First-principles data

formula, space group, theory, remark, formation energy [eV per atom], measured
7M weberite calcium pyrotantalate, -, LDA, -, -3.38, -
spinel tin nitride, -, rVV10, -, 0.18, -
barium mercury sulfide Ba2HgS5, "Pnma, no. 62", B3LYP, -, -1.31, -
α-PdSn2, -, rVV10, -, -0.34, "formation enthalpy -150 kJ/mol (at 300 K, by direct drop calorimetry)"
AlBr3, P21/c, PBEsol, it relaxed far from the starting structure, -1.06, formation enthalpy -527 kJ/mol (298 K)
chromium(II) orthosilicate, "Fddd, no. 70", BLYP, -, -2.09, -
Na2Ti3O7, P21/m, RPBE, -, -2.62, "formation enthalpy -3481.9 kJ/mol (monoclinic, 298 K)"
ferruccite (sodium tetrafluoroborate), -, revTPSS, -, -2.91, formation enthalpy -1844.7 kJ/mol (298 K)
gaspéite (nickel carbonate), -, HSEsol, -, -1.57, formation enthalpy -694.5 kJ/mol (298.15 K)
L12 FeNi3, -, PBEsol, -, -0.07, -
B2 PdAl, "Pm-3m, no. 221", AM05, -, -0.90, PdAl (phase not stated): formation enthalpy -180 kJ/mol
K2FeGe3Se8, "P2_1, no. 4", PBEsol, -, -0.49, -
chalcopyrite copper aluminum disulfide, -, PBE, -, -0.82, -
iron pyroborate, "P-1, no. 2", r²SCANh, -, -2.13, -
tetragonal barium carbide, "I4/mmm, no. 139", HSE06, -, 0.03, formation enthalpy -18 kcal/mol (298 K)
FeB-type YPt, "Pnma, no. 62", BLYP, -, -1.47, "formation enthalpy -208 kJ/mol (powder, direct synthesis calorimetry at 1473 K)"